{"compound": "ZrSSe", "space_group": "P3m1", "method": "r²SCAN+D3(BJ)", "energy of formation [eV/atom]": -1.73}
{"compound": "Mg3MoN4 (magnesium molybdenum nitride)", "space_group": "No. 31", "method": "PBEsol", "remark": "without LO-TO splitting", "top optical phonon [cm-1]": 869}
{"compound": "beta-mercury(II) sulfide", "space_group": "No. 216", "system": "under uniaxial strain of +1% in the [001] direction", "method": "PET-MAD-S 1.6+D3(BJ) (machine-learned potential)", "remark": "without LO-TO splitting", "top optical phonon [cm-1]": 161, "experiment": "HgS (F-43m): highest zone-centre phonon 177 cm⁻¹ (film, optical spectra)"}
{"compound": "Cu3Si2 (copper silicide)", "space_group": "No. 166", "system": "+3.38% [0001]/[1-100] shear strain", "method": "HSE06", "density of states within about 0.2 eV of the Fermi level [states/eV per atom]": 0.238, "energy relative to the unstrained cell [meV/atom]": 2.212, "shear stress [GPa]": 1.662}